Lu₂LiNaO₄ (Cccm) was studied in HSE, where its calculated smallest direct band-gap energy Eg,dir equals 5.80 eV and its ρ equals 7.38 g/cm³.
Within GGA-PBE, BaSO₄ (I4₁/a) is found to have an average volume per atom of 14.9 Å^3/atom. As measured, BaSO4 (Pnma) has a volume of 14.45 Å³/atom (diffraction).
Within r²SCAN, Al₂MgSiAs₄ (Pmn2₁) is found to have an average volume per atom of 23.2 Å^3/atom.
Within r²SCAN, FeSiS₃ (R3c) is found to have an average volume per atom of 14.9 Å^3/atom.
In₃LiI₆ (Fm-3m) was studied in HSE, where its calculated bandgap energy equals 1.30 eV.
Within G0W0 from r2SCAN, In₂MgSe₄ (C2/m) (gap: G0W0, wavelength: 589, thickness: 500) is found to have a calculated G0W0 band gap to which the spectrum is shifted of 2.38 eV.
Within r²SCAN, anticotunnite Rb₂S is found to have a calculated bandgap energy of 2.58 eV.
LaRb₂ClF₄ (P4/mmm) was studied in DD-r2SCANH with spin-orbit coupling, where its minimum direct energy gap less the fundamental gap with the dielectric-dependent hybrid DD-r²SCANH equals 0.00 eV.
florenskyite (FeTiP) was studied in r2SCAN+rVV10, where its calculated bandgap energy equals 0.00 eV.
Cr₇Fe₅Li₁₀O₂₆ (P1) was studied in r2SCAN+U, where its E_f equals -2.07 eV atom⁻¹.
Within r2SCAN+U fit to orders, mean field, LiFe2F7 (C2/c) (transition: Néel) is found to have a mean-field Néel temperature T_N from energy mapping of 487 K.
Within r2SCAN+U, WAgF₈ (P2₁/m) is found to have a ρ of 4.95 g/cm³ and an energy relative to the most stable decomposition products of 62 meV/atom.
Within HSE, Hg₃O₂I (P-1) is found to have a calculated bandgap energy of 0.98 eV.
Within HSE, TiMgCu₂O₄ (C2/c) is found to have a calculated bandgap energy of 2.74 eV.
Cs2IBr (P4/mmm) was studied in HSE, where its net magnetization equals 0.00 μB/atom.
Within r2SCAN+rVV10, ReK₃H₆ (Fm-3m) is found to have an average volume per atom of 15.3 Å^3/atom.
Bi₄Au₃La₃ (I-43d) was studied in GGA-PBE, where its ρ equals 10.76 g/cm³, its energy relative to the most stable decomposition products equals -67 meV/atom and its cohesive energy Ec equals 4.03 eV atom⁻¹.
Co4Al2O9 (P-3c1) was studied in r2SCAN+U, where its B0 equals 267 GPa.
Au₂Li (Fd-3m) was studied in r²SCAN, where its B0 equals 90 GPa.
Ni₄LiO₄F (C2/m) was studied in r2SCAN+U, where its ρ equals 5.93 g/cm³ and its energy relative to the most stable decomposition products equals 64 meV/atom.
Within r2SCAN with spin-orbit coupling, AlAuHf (F-43m) is found to have a valley splitting energy at the top of the valence band with the r2SCAN meta-GGA of 92 meV.
Within r2SCAN+rVV10, KSbO₂ (C2/c) is found to have an average volume per atom of 18.1 Å^3/atom.
RhNiF₆ (R-3) was studied in r2SCAN+U, where its E_f equals -1.95 eV atom⁻¹.
PtZn (I4/mmm) (no spin) was studied in r2SCAN+rVV10, where its ρ equals 13.24 g/cm³, its cohesive energy Ec equals 4.23 eV atom⁻¹ and its electronic DOS g(EF) equals 0.302 per eV per atom.
Within HSE, Mn₂Na₃Cl₈ (C2/c) is found to have an average volume per atom of 24.6 Å^3/atom.
4H-RuBaO₃ was studied in PBEsol+DMFT at 600 K, paramagnetic, where its ratio of the DMFT effective mass to the band mass equals 1.9, its DMFT Sommerfeld coefficient Cel/T per formula unit equals 21.1 mJ/(mol K²), its maximum root-mean-square z component of the instantaneous local moment in DMFT equals 1.73 μB, its maximum persistent local moment μ_loc (one Cartesian component, paramagnetic DMFT) equals 0.8 μB and its calculated paramagnetic-phase band gap from dynamical mean-field theory equals 0.0 eV.
Within HSEsol, Cs7TlI8 (Fm-3m) (no spin) is found to have an E_f of -1.55 eV atom⁻¹.
Within r2SCAN+rVV10, GaCo₂Nb₂Sb (I-42d) is found to have an E_f of -0.39 eV atom⁻¹.
Within r²SCAN, NiZnF₄ (Cmmm) is found to have a ρ of 4.90 g/cm³, an energy relative to the most stable decomposition products of 4 meV/atom and a cohesive energy Ec of 4.03 eV atom⁻¹.
Within r²SCAN, CoNa₂O₃ (Cmme) is found to have an average volume per atom of 15.8 Å^3/atom.
Within r²SCAN, TaNaF₆ (Fm-3m) is found to have a net magnetization of 0.00 μB/atom.
Within GGA-PBE, LiGdSi (P-62m) is found to have a maximum local magnetic moment of 6.99 μB, a net magnetization of 0.00 T, an absolute spin polarisation at the Fermi level of 0.0 % and a FM stabilisation energy against the most favourable competing order of -3 meV per magnetic atom.